DFT results

Q: What does DFT (PBE) give for Au₂InGa₂ (P6₃/mmc)?
A: The lattice constant a is 4.300 Å, the lattice constant c is 13.16 Å, the density is 10.21 g/cm³, the mean distance to the nearest neighbour is 2.707 Å and the shortest distance between two atoms is 2.661 Å.
Experimentally, it has a = 4.205, c = 12.967 Å (powder X-ray diffraction).

Q: What does DFT (PBE) give for a neutral cobalt-on-silicon antisite (next to 4 Ni) in CoNiSi₄ (R3̄m) (relative to the pure elements, supercell of 48 atoms)?
A: The formation energy is 0.81 eV.

Task: estimate the r2SCAN+D3(BJ) result for ordered W₀.₅Mo₀.₅O₂ (Cm) (remark: without LO-TO splitting).
Answer: highest zone-center phonon frequency 738 cm-1

Task: estimate the DFT-LDA result for Ti₂NbN₃ (Immm).
Answer: density of states within about 0.4 eV of the Fermi level 0.444 states/eV per atom

Q: What does optB88-vdW give for a neutral missing selenium atom (site 1 of 3) in NbMoSSe₃ (P3m1) (24-atom supercell)?
A: The density of states within about 0.4 eV of the Fermi level is 0.298 states/eV per atom.

Q: What does r2SCAN meta-GGA give for Nb6AlSn (Pm-3)?
A: The volume is 18.0 Å³/atom.

Task: estimate the EAM (force field) result for Au (Im-3m).
Answer: volume 16.7 Å³/atom
In experiments on Au (Fm-3m), the volume is 16.96 Å³/atom (diffraction).

Q: What does DFT-LDA give for the (100) surface of Ti₃MoN₂ (Imm2) (d_slab = 6.2 Å)?
A: The work function is 3.96 eV.